First-principles data

As measured, MgO2 (Pa-3) has an optical gap of 4.41 eV (nanostructure, UV-Vis absorption). hybrid DFT (HSE06) predicts that a Be-on-O substitution in pyrite-type magnesium peroxide (3.12% Be) has a computed widest gap near the Fermi level of 4.072 eV and a computed gap between filled and empty levels of 4.072 eV.

hybrid DFT (HSE06) predicts that a neutral As-on-P antisite (site 3 of 4) in Al2PAs in R3m (48-atom cell) has a computed widest gap near the Fermi level of 1.980 eV and a computed gap between filled and empty levels of 1.980 eV.

hybrid DFT (HSE06) gives Cd3Zn2SSe4 in Cm a computed widest gap near the Fermi level of 1.663 eV and a computed gap between filled and empty levels of 1.663 eV.

DFT (r2SCAN) gives Cs2Li2HfSe4 in C222 a computed widest gap near the Fermi level of 3.050 eV and a computed gap between filled and empty levels of 3.050 eV.